{"compound": "monoclinic dipotassium tungstate", "space_group": "C2/m", "method": "r2SCAN", "calculated Eg [eV]": 5.24}
{"compound": "H|Si2|Cl at +1% strain with 16×10¹² electrons per cm²", "method": "VASP (PBE, rigid bands)", "Stark-induced change in the band gap [meV]": -31, "gate bias (VG) [V]": 2.26, "SiO₂-equivalent thickness of the total gate capacitance [nm]": 1.68}
{"compound": "cubic Hf2TiRe (100)", "space_group": "Fm-3m", "method": "r2SCAN+rVV10", "γ_surf [J/m2]": 2.52}
{"compound": "rhombohedral Ca2PI", "space_group": "R-3m", "experiment": "volume = 29.75 Å³/atom (diffraction)", "method": "r2SCAN+rVV10", "volume per atom [Å³ per atom]": 29.2}